[DFT (r2SCAN)] Bi2NaO6Sc in #146: theoretical energy band gap = 1.12 eV
[WC] F3Pb in #225: theoretical energy band gap = 1.76 eV
[hybrid DFT (HSE06)] Hf3TiC2N2 in P4/mmm: theoretical energy band gap = 0.00 eV
[optB86b-vdW] Ge3Si in #12: theoretical energy band gap = 0.35 eV
[evGW0@r2SCAN] Al2GaN3 in #71: theoretical energy band gap = 4.52 eV [experiment: Al2GaN3 (alloy, P63mc): band gap 4.87 eV (film, optical transmittance and reflectance)]
[TASK] SSe7Sn3Ti in #156: theoretical energy band gap = 0.65 eV
[HISS] InIr2Sc3 in #123: theoretical energy band gap = 0.00 eV
[DFT-LDA] Ga2SeTe2 in #44: theoretical energy band gap = 0.83 eV [experiment: Ga2SeTe2 (defect zincblende, vacancies without long-range order, F-43m): band gap 1.27 eV (optical transmission and reflectance)]
[DFT (PBEsol)] parascandolaite (F3KMg): theoretical energy band gap = 7.12 eV
[HSEsol] AgBaS2 in #123: theoretical energy band gap = 0.00 eV
[PBEsol+D3(BJ)-ATM] KRb2YI6 in R-3 (remark: doubtful: it relaxed to a cell whose proportions differ from the given one's by over 8%): theoretical energy band gap = 3.27 eV
[hybrid DFT (HSE06)] Hf2TaNbSi2 in Immm: theoretical energy band gap = 0.00 eV
[DFT (r2SCAN)] Ga2O3 in #148: theoretical energy band gap = 3.53 eV [experiment: Ga2O3 (β, monoclinic): band gap 4.8 eV (approximate)]
[AM05+U+SOC] CaAgSn3 in I4mm, on the lattice of BaAgSn3: theoretical energy band gap = 0.00 eV
[DFT (r2SCAN)] BaCa2OP2Sr in #107: theoretical energy band gap = 1.14 eV
[hybrid DFT (HSE06)] CsCuS in #63, under uniaxial strain of +2.4% in the [010] direction, other dimensions fixed: theoretical energy band gap = 2.72 eV
[rMS-RPBEl] Ni2SnTa in #225: theoretical energy band gap = 0.00 eV
[WC] I4K2Se in #139, shear strain of +3.38% between the [001] and [110] directions: theoretical energy band gap = 1.36 eV
[HSE06+D3(BJ)] SSeZr in #156, under 3 GPa: theoretical energy band gap = 0.98 eV [experiment: SSeZr (P-3m1): band gap 1.46 eV (single crystal, n-type, approximate)]
[HSEsol] Ge7Si3 in #160, (11-20) plane strained biaxially by +2.4%: theoretical energy band gap = 0.67 eV
[hybrid DFT (HSE06)] F6KRbZr in #149: theoretical energy band gap = 9.05 eV
[hybrid DFT (HSE06)] CdP3SbSi2Zn in #1, under 4 GPa: theoretical energy band gap = 1.54 eV
[HSE06+D3] CO3Sb in #166, at the lattice parameters of CBiO3: theoretical energy band gap = 2.54 eV
[GW (G0W0 from r2SCAN)] Ag2O6PTa in #2: theoretical energy band gap = 4.08 eV
[optPBE-vdW] AgAlSe8Tl4 in #111: theoretical energy band gap = 0.00 eV
[DFT (PBEsol)] NiSi2V2 in #71, at the lattice parameters of Nb2NiSi2: theoretical energy band gap = 0.00 eV
[evGW0@r2SCAN] Mg3O5Zn2 in #139: theoretical energy band gap = 4.85 eV
[rSCAN] AlB2-type B2Zr: theoretical energy band gap = 0.00 eV
[r2SCAN+D3(BJ)] MoS5TeV2 in #156, at the lattice parameters of W2MoS5Te: theoretical energy band gap = 0.00 eV
[r2SCAN+D3(BJ)] Ga2In2S2SeTe in #8: theoretical energy band gap = 1.08 eV
[DSH] zincblende MgTe, -1.2% [001] uniaxial strain: theoretical energy band gap = 3.69 eV [experiment: unstrained MgTe (F-43m): band gap 3.6 eV]
[AM05] GeRu2SiSr in #107: theoretical energy band gap = 0.00 eV